Ba2MgMoO6 (Fm-3m) by EV93 (remark: doubtful) → hole mass (harmonic mean over directions) 1.896 m_e
TaNi4Al5 (P4/mmm), (001)-plane biaxial strain: +1.5%, cell clamped out of plane by HSE06 → density of states within about 0.2 eV of the Fermi level 0.236 states/eV per atom
Sr6IrO (P-31m), +1.6% [0001] uniaxial strain, lateral dimensions fixed by LDA+SOC → density of states within about 0.2 eV of the Fermi level 0.664 states/eV per atom, energy relative to the unstrained cell 1.894 meV/atom, uniaxial stress, positive in tension 1.021 GPa
carbon bisulfide (CS2) (P42/mnm), under 0.5 GPa by rVV10 (remark: without LO-TO splitting) → highest zone-center phonon frequency 1477 cm-1; vs expt.: CS2 (Cmce) at ambient pressure: highest zone-centre phonon = 1530 cm⁻¹ (ATR infrared)
chalcopyrite zinc tin diarsenide by r2SCAN50 → calculated smallest direct gap 2.715 eV; vs expt.: band gap = 0.7 eV (polycrystal, thermal gap from Arrhenius slope of high-temperature conductivity)
AgCuAuSn (Pmmm) by LDA → density of states within about 0.2 eV of the Fermi level 0.307 states/eV per atom
IrNi5 (C2/m) by r²SCAN → net magnetic moment 0.8 μB/atom
ordered Ba0.5Ca0.5Mn2Sb2 (Pm) by PET-OMat-S (machine-learned potential) (remark: doubtful: it relaxed to a cell whose proportions differ from the given one's by over 8%; without LO-TO splitting) → highest zone-center phonon frequency 235 cm-1